Simulation summary

## BaBF5 (Pmn21, No. 31), +0.5% equibiaxial strain in (001)
HSE06 results
volume per atom: 14.0 Å³ per atom

## ZnCoSe2 (P-4m2, No. 115)
rVV10 results
highest spin moment of any atom: 1.930 Bohr magnetons

## chalcopyrite silver indium diselenide (I-42d, No. 122)
GGA-PBEsol results
volume per atom: 27.2 Å³ per atom
measured: volume 27.27 Å³/atom (diffraction)

## CoNi5 (P4/mmm, No. 123)
PBEsol+SOC results
mean density of states in a window of roughly ±0.2 eV centred on E_F: 1.381 states/eV per atom
highest spin moment of any atom: 1.671 Bohr magnetons
maximum magnitude of the site-projected orbital moment: 0.075 Bohr magnetons